{"compound": "MnNiSn", "space_group": "Cmcm", "method": "r²SCAN", "formation energy from the elements [eV atom⁻¹]": -0.2}
{"compound": "La2Mn2Si2O", "space_group": "P42/nmc", "method": "r²SCAN", "net spin moment [μB per atom]": 0.0}
{"compound": "manganese nickel germanide (Mn2Ni3Ge)", "space_group": "P4/nmm", "method": "r²SCAN", "highest magnetic moment on any atom [Bohr magnetons]": 3.79, "saturation magnetization [T]": 1.49, "magnitude of the spin polarization at the Fermi level [%]": 19, "ferromagnetic stabilization energy relative to the lowest competing magnetic order [meV per magnetic atom]": 17}
{"compound": "Ba3Fe2O5Br2", "space_group": "I4/mmm", "method": "r²SCAN", "formation energy from the elements [eV atom⁻¹]": -2.4}
{"compound": "strontium iron zinc arsenide (Sr2FeZn3As4)", "space_group": "P3m1", "method": "r²SCAN", "formation energy from the elements [eV atom⁻¹]": -0.7}
{"compound": "cubic TlMnCl3", "method": "r²SCAN+U", "theoretical smallest direct band-gap energy Eg,dir [eV]": 4.47}
{"compound": "barium aluminum fluoride (Ba2AlF7)", "space_group": "P42/m", "method": "r²SCAN", "V/N [Å3/atom]": 17}
{"compound": "K6AlMoO4F7", "space_group": "P3m1", "method": "r²SCAN", "formation energy from the elements [eV atom⁻¹]": -2.9}
{"compound": "L21 Mn2CoAl", "method": "r²SCAN", "highest magnetic moment on any atom [Bohr magnetons]": 3.37, "saturation magnetization [T]": 1.87, "magnitude of the spin polarization at the Fermi level [%]": 9, "ferromagnetic stabilization energy relative to the lowest competing magnetic order [meV per magnetic atom]": 103, "measured": "Mn2CoAl (F-43m): net moment 0.482 μB/atom (on a polycrystal)"}
{"compound": "intermetallic FeSn2", "space_group": "I4/mcm", "method": "PBE", "highest magnetic moment on any atom [Bohr magnetons]": 1.93, "saturation magnetization [T]": 0.00, "magnitude of the spin polarization at the Fermi level [%]": 0.0, "ferromagnetic stabilization energy relative to the lowest competing magnetic order [meV per magnetic atom]": -41, "measured": "ordered moment 1.6 μB (tetragonal, for Fe, neutron diffraction)"}
{"compound": "SrZn(CO3)2", "space_group": "P-4n2", "method": "r²SCAN", "static dielectric constant κ": 6}
{"compound": "rock-salt ThP", "method": "r²SCAN", "theoretical band-gap energy [eV]": 0.0, "measured": "band gap 0 eV (rocksalt, metallic, no gap)"}
{"compound": "Cu2Ni7O9", "space_group": "I4/mmm", "method": "r²SCAN", "V/N [Å3/atom]": 9}
{"compound": "MnCl", "space_group": "Cmcm", "method": "r²SCAN+U+rVV10", "theoretical smallest direct band-gap energy Eg,dir [eV]": 2.10}
{"compound": "cubic perovskite RbMnCl3", "method": "r²SCAN+U", "V/N [Å3/atom]": 26}
{"compound": "lanthanum cobalt bromide (La2Co15Br2)", "space_group": "P-3", "method": "r²SCAN", "theoretical band-gap energy [eV]": 0.0}
{"compound": "Ba3SiO5", "space_group": "I4/mcm", "method": "r²SCAN", "formation energy from the elements [eV atom⁻¹]": -3.2}
{"compound": "barium yttrium manganese oxide (Ba2YMn3O8)", "space_group": "P4/mmm", "method": "r²SCAN", "formation energy from the elements [eV atom⁻¹]": -2.7}
{"compound": "LuZnPO", "space_group": "R-3m", "method": "HSE06", "theoretical band-gap energy [eV]": 1.8}
{"compound": "lithium iron fluoride (LiFe2F6)", "space_group": "P42nm", "method": "r²SCAN+U", "V/N [Å3/atom]": 11, "measured": "volume 11.34 Å³/atom (diffraction)"}
{"compound": "Ca9Sb2As4O2", "space_group": "I4/m", "method": "r²SCAN+rVV10", "net spin moment [μB per atom]": 0.0}
{"compound": "Cr3Fe2Sn3", "space_group": "P63/mmc", "method": "PBE", "net spin moment [μB per atom]": 0.0}
{"compound": "neodymium manganese silicide (NdMn2Si2)", "space_group": "I4/mmm", "method": "r²SCAN", "V/N [Å3/atom]": 18, "measured": "volume 16.80 Å³/atom (diffraction)"}
{"compound": "lithium fluoride (LiF)", "space_group": "R-3m", "method": "r²SCAN", "remark": "the crystal is unstable", "oxidative stability limit versus lithium [V]": 6.28}